First-principles data

AlGaO3 (space group R-3) was studied in GGA-PBEsol, where its atomic volume equals 9.1 Å^3/atom.

Within PET-OMat-S (machine-learned potential), the (110) surface plane of CoAgCu2 (space group P4/mmm) (thickness t = 7.6 Å) is found to have an E_surf of 1.33 J/m2.

The (001) surface plane of Ti3Te4 (space group C2/m) (thickness t = 6.2 Å) was studied in GGA-PBE, where its E_surf equals 0.62 J/m2.

Within r²SCAN, CoAuIn2Al2 (space group R-3m) is found to have an average DOS within approximately ±0.2 eV of the Fermi level of 0.490 states/eV per atom.

Within GGA-PBE, WMo3S4Te4 (space group Pm) (remark: doubtful: the average over energy may be far from the value at the Fermi level itself, and can even change the other way) is found to have an average DOS within approximately ±0.4 eV of the Fermi level of 0.358 states/eV per atom.

The (110) surface plane of cubic cadmium sulphide (space group F-43m) (thickness t = 12.6 Å) was studied in vdW-DF-cx (remark: doubtful: it includes the strain energy of another functional's geometry), where its E_surf equals 0.51 J/m2.

Within vdW-DF, In2Al2GaAs5 (space group C2) is found to have a mixing enthalpy with respect to C2 In2Ga3As5 and C2 In2Al3As5 of 1.715 meV/atom.

PtNiGeSi (space group P21) was studied in PET-OMat-S (machine-learned potential), where its lowest optical phonon frequency at Γ (imaginary shown as negative) equals 56.40 cm-1.

Within WC, a thin (010)-oriented layer of YScInN3 (about 7 Å thick, orientation given in the ordered crystal's axes, with lanthanum in place of the outermost yttrium) is found to have an electron affinity (EA) of 2.14 eV.

Within SevenNet-l3i5 (machine-learned potential), the (010) surface plane of Cd3SSeTe (space group Cm) (thickness t = 6.6 Å) is found to have an E_surf of 0.27 J/m2.

Within r2SCAN0, cubic barium tin oxide (space group Pm-3m) is found to have a computed energy gap of 3.61 eV. Experiment gives it a band gap of 2.95 eV (cubic perovskite, single crystal, optical transmission).

The (11-20) surface of Cs2O (space group R-3m) (8.5 Å film) was studied in HSE06@PBE, where its computed smallest direct gap equals 1.929 eV. Measurements on bulk Cs2O (R-3m) find a smallest direct gap of 2.2 eV (powder, 4.2 K, optical absorption).

hafnium orthosilicate (HfSiO4) (space group I-4m2) was studied in GGA-PBEsol (remark: doubtful), where its harmonic average of the effective mass of holes over crystal directions equals 5.282 mₑ.

Neutral antisite Ni on the As sublattice in pyrite-type nickel diarsenide (space group Pa-3) (supercell size: 24 atoms) was studied in GGA-PBE, where its average DOS within approximately ±0.4 eV of the Fermi level equals 0.408 states/eV per atom.

Ni substituting for Pt in PtHgSn (space group F-43m) (1 out of 8) was studied in GGA-PBE (remark: doubtful: it includes the strain energy of another functional's geometry), where its substitutional energy equals 0.66 eV.

Within GGA-PBEsol, CoPtAl2 (space group P21) is found to have a ΔEf of -0.73 eV per atom.

Within LDA, the (001) surface plane of indium(I) iodide (InI) (space group Cmcm) (thickness t = 11.7 Å) is found to have an IP of 5.57 eV.

Within GGA-PBEsol, CdSbS2Br (space group C2/m) is found to have a cell parameter a of 12.84 angstrom, a cell length b of 3.923 angstrom, a c lattice constant of 9.484 angstrom, a ρ_calc of 5.259 g/cc, a mean NN distance of 2.586 angstrom and a lattice angle β of the conventional cell of 91.41 deg. In experiments on it, a = 12.938 Å (293.15 K, X-ray diffraction, on the paper's own axes).

A neutral Cr vacancy in a sheet of GeCrTe3 (supercell size: 30 atoms) was studied in LDA (remark: doubtful: the moment doesn't fit the electron count, so bands are partly filled on this k-mesh), where its total spin moment per cell equals 13.01 μ_B and its maximum local spin moment equals 2.973 μ_B.

Within r2SCAN+D3(BJ)-ATM, Al2In2P2AsSb (space group Pmm2) (remark: doubtful) is found to have an electron effective mass of 0.17 mₑ.

The (11-20) surface of PdTeSe (space group P3m1) (3.9 Å film) was studied in GGA-PBEsol (remark: doubtful: the gap is so narrow that the bands may be crossed or inverted), where its computed smallest direct gap equals 0.326 eV.

The (100) surface of Fe2Co (space group Fmmm) (5.6 Å film) was studied in LDA, where its average DOS within approximately ±0.2 eV of the Fermi level equals 1.222 states/eV per atom, its spin polarization near the Fermi level equals -51.88 % and its maximum local spin moment equals 2.940 μ_B.

A two-dimensional crystal of boron nitride (BN) (space group P-6m2) (4-layer stack) was studied in GLLB-SC, where its harmonic average of the effective mass of holes over crystal directions equals 1.254 mₑ.

The (100) surface plane of AuSn2Sb2 (space group Aea2) (thickness t = 6.6 Å) was studied in GGA-PBE, where its average DOS within approximately ±0.2 eV of the Fermi level equals 0.589 states/eV per atom.

Sn2Ge2S3Te (space group Pm) was studied in rev-vdW-DF2, where its electron effective mass equals 0.38 mₑ.

Within SevenNet-0 (machine-learned potential), Pt6CoPdSi8 (space group Pm) is found to have a S-wave velocity of the polycrystalline material of 1.726 km s⁻¹ and a Debye temperature derived from elastic moduli of 236.6 K.

Within GGA-PBE, the (001) surface plane of indium (In) (space group I4/mmm) (thickness t = 9.1 Å) is found to have an E_surf of 0.39 J/m2. In the lab, In (I4/mmm) shows a mean surface energy of 0.63 J/m² (generally measured just below melting point).

Al substituting for Sn (site 2 of 2) in Sn2SiGe3 (space group P3m1) (1 out of 8) was studied in GGA-PBE, where its average DOS within approximately ±0.4 eV of the Fermi level equals 0.138 states/eV per atom.

N substituting for O (site 2 of 4) in HfZrO4 (space group P21) (12.5% N) was studied in LDA, where its computed largest gap near EF equals 2.319 eV and its computed HOMO-LUMO energy gap ΔEHL equals 0.000 eV.

S substituting for Ge (site 3 of 3) in SiGe (space group Imm2) (1 in 15) was studied in PET-OMat-S (machine-learned potential), where its substitutional energy equals 1.06 eV.

D022-TiGa3 was studied in GGA-PBE, where its average DOS within approximately ±0.2 eV of the Fermi level equals 0.373 states/eV per atom and its mean Fermi velocity ⟨vF⟩ equals 5.409 10⁵ m/s.

Within GGA-PBEsol, the (010) surface plane of SnGeSi4 (space group Imm2) (H-capped slab of thickness 6.0 Å) is found to have an IP of 4.54 eV.